DFT results

We ran HSE06 on BaNbP2O8 (C2/m) (remark: doubtful: the average over energy may be far from the value at the Fermi level itself, and can even change the other way) and found that its density of electronic states g(E) within roughly 0.4 eV on either side of the Fermi level is 0.172 states/eV per atom.
We ran r2SCAN+rVV10 on Sb at the Se position (site 3 of 5) in TiSn₄Se₁₀ (No. 164) (with 10% antimony) and found that its theoretical energy gap between occupied and unoccupied states is 0.000 eV.
When Ag at the Pt position in NbPtSi (No. 62) (1 out of 8) is calculated with PBEsol, the energy of substitution is 2.0 eV.
We ran HSE06 on VCr3Rh20 (Fmm2) and found that its mean atomic volume is 13 Å3/atom.
We ran r2SCAN on Ta₄InC₃ (No. 194) and found that its density of electronic states g(E) within roughly 0.4 eV on either side of the Fermi level is 0.273 states/eV per atom.
When TaNb₄Se₄ (No. 87) is calculated with PBEsol, the mean atomic volume is 18 Å3/atom.
When the (11-20) surface of MnSe (P63/mmc) (3.8 Å film) is calculated with PBEsol (remark: not the ground state), the surface energy is 0.4 J/m2.
We ran HSE06 on Au substituting for Ir in MgScIrNi (F-43m) (1 in 8) (remark: doubtful: it includes the strain energy of another functional's geometry) and found that its energy of substitution is 0.6 eV.
We ran HSE06+D3(BJ) on a freestanding sheet of NpSeO₅ (No. 11) (1-layer) and found that its E_vac − E_VBM is 8.1 eV.
When Sb at the Si position in LaCu₂GeSi (No. 107) (1 out of 5) is calculated with HISS, the density of electronic states g(E) within roughly 0.4 eV on either side of the Fermi level is 0.185 states/eV per atom.
When Mo at the Pd position (site 1 of 4) in Pd₂₀Te₇ (No. 148) (1 out of 20) is calculated with LDA, the density of electronic states g(E) within roughly 0.4 eV on either side of the Fermi level is 0.529 states/eV per atom.
We ran r2SCAN on LaRhSn (P31m) and found that its a-axis length is 7.508 Å and its c lattice constant is 4.245 Å.
We ran LDA on Ti at the vanadium position (site 5 of 5) in V₅O₁₂ (No. 1) (with 20% titanium) and found that its theoretical largest energy gap near the Fermi level is 1.903 eV and its theoretical energy gap between occupied and unoccupied states is 1.903 eV.
We ran HISS on TbPtSb (F-43m) and found that its magnetic moment per atom is 2.0 μ_B/atom.
We ran r2SCAN on a film with its surfaces parallel to the (010) planes of Pt₅In (ca. 12 Å thick, outermost platinum exchanged for copper) and found that its density of electronic states g(E) within roughly 0.2 eV on either side of the Fermi level is 0.446 states/eV per atom.
When Al at the Zn position (site 2 of 2) in ordered Mg₀.₅Zn₀.₅O (No. 21) (1 out of 12) is calculated with HSE06, the theoretical largest energy gap near the Fermi level is 3.499 eV and the theoretical energy gap between occupied and unoccupied states is 0.000 eV. In the lab, Mg0.5Zn0.5O (alloy, P63mc) shows a band gap of 4.5 eV (film).
When the (100) Hg₃STe₂ surface (No. 44) (thickness t = 4.5 Å) is calculated with PET-OMat-S (machine-learned potential), the surface energy is 0.1 J/m2.
When enargite-type copper thiophosphate is calculated with HSE06, the theoretical largest energy gap near the Fermi level is 2.594 eV and the theoretical energy gap between occupied and unoccupied states is 2.594 eV.
We ran PBEsol on Y₂ZnAuAl₄ (No. 6) and found that its density of electronic states g(E) within roughly 0.4 eV on either side of the Fermi level is 0.440 states/eV per atom.
When the (110) TiRhCu surface (No. 107) (thickness t = 8.9 Å) is calculated with HSE03, the electron work function is 4.4 eV.
We ran MACE-MPA-0 (machine-learned potential) on Ta10Nb2Ru3 (Cm) and found that its formation energy is -0.2 eV atom⁻¹.
When Mn3FeB4 (Pm) is calculated with PBEsol+DMFT, the highest long-lived on-site d-electron moment in the paramagnetic (PM) phase is 1.162 μB and the largest instantaneous d-electron local moment is 2.185 μB.
When the (110) VMnRuZn surface (No. 216) (thickness t = 8.3 Å) is calculated with PBEsol (remark: doubtful), the electron work function is 4.7 eV.
We ran SevenNet-l3i5 (machine-learned potential) on the (100) BaAg₂SiSe₂Te₂ surface (No. 5) (thickness t = 3.7 Å) and found that its surface energy is 0.1 J/m2.
When Ta₂RuCoSi₂ (No. 166) is calculated with r2SCAN, the a-axis length is 3.932 Å and the c lattice constant is 21.72 Å.
We ran PET-OMat-S (machine-learned potential) on half-Heusler ErAuSn and found that its mean atomic volume is 25 Å3/atom. Measurements on it find a volume of 24.02 Å³/atom (diffraction).
We ran r2SCAN on the (010) ordered Ga₀.₅Al₀.₅N surface (No. 33) (thickness t = 6.3 Å) and found that its E_vac − E_VBM is 6.0 eV.
When Tl at the In position in PdZnIn₄ (No. 123) (1 out of 16) is calculated with optB88-vdW (remark: doubtful: it includes the strain energy of another functional's geometry), the energy of substitution is 0.4 eV.
We ran WC on CaLa₃Pt₂ (No. 26) and found that its density of electronic states g(E) within roughly 0.4 eV on either side of the Fermi level is 0.971 states/eV per atom.
We ran SOGGA11 on Cd substituting for Al (site 1 of 3) in Ca2Pt3CuAl4 (C222) (1 in 12) and found that its density of electronic states g(E) within roughly 0.4 eV on either side of the Fermi level is 0.457 states/eV per atom.
We ran HSE06 on Ba3GeO (I4/mcm) and found that its a-axis length is 7.575 Å, its c lattice constant is 10.78 Å, its ρ is 5.377 g/cm3, its mean nearest-neighbor separation is 2.859 Å and its average bond length from Ge to its 8 closest atoms is 3.616 Å.
We ran HSE06 on Fe at the Al position (next to 2 As and 2 P) in ordered In₀.₇₅Al₀.₂₅P₀.₆₂₅As₀.₃₇₅ (No. 1) (1 out of 4) (remark: doubtful: it includes the strain energy of another functional's geometry) and found that its energy of substitution is 1.6 eV.